First-principles data

formula  symmetry  case  method  result  lab value
Mg$_{2}$PdPt  P4/mmm, No. 123  -  r²SCAN  net magnetization 0.00 μB/atom  -
TiGe2TeF6  Amm2  -  HSE  calculated minimum direct energy gap 1.64 eV  -
Y$_{2}$GeI$_{2}$  R$\bar{3}$m, No. 166  temperature: 600, doping: 20  a relaxation time of 10 fs in r2SCAN with spin-orbit coupling  peak thermoelectric power factor (PF) for electrons at 600 K with a constant relaxation time of 10 fs 44.4 μW/(cm K²); p-type PF_max (600 K, τ = 10 fs) 15.8 μW/(cm K²)  -
KY2CuS4  Cmcm  -  r2SCAN+rVV10  volume per atom 22.4 A^3/atom  volume = 22.50 Å³/atom (diffraction)
BaGaO(BO$_{3}$)  P3, No. 143  -  r²SCAN  net magnetization 0.00 μB/atom  -
Mg$_{9}$AgSi$_{5}$  I$\bar{4}$, No. 82  -  r²SCAN  heat of formation -0.14 eV atom⁻¹  -
V-phase Sc$_{2}$AlSi$_{2}$  -  -  r²SCAN  α$_{sol}$ (flat surface) 47 %; plasmonic quality factor −ε$_{1}$/ε$_{2}$ at 350 nm 0.06; optical reflectance for 350 nm light 50 %; luminous transmittance in daylight (10 nm film) 18 %; polarization-dependent reflectance difference (350 nm) 0 points; intermediate principal plasma energy normalized to the largest 0.97  -
CsTaB$_{2}$O$_{6}$  Cm, No. 8  -  HSE  calculated minimum direct energy gap 5.34 eV; calculated band gap in the presence of spin-orbit coupling 4.88 eV  -
GaAlAs$_{2}$  P$\bar{4}$m2, No. 115  -  r2SCAN+rVV10  net magnetization 0.00 μB/atom  -
KNO  C2/m  -  an optimally tuned hybrid  calculated bandgap 5.90 eV  -
Ra$_{7}$BaPt  Immm, No. 71  -  r²SCAN  heat of formation -0.24 eV atom⁻¹  -
Y2ON  R-3m  -  r²SCAN  volume per atom 14.2 A^3/atom  -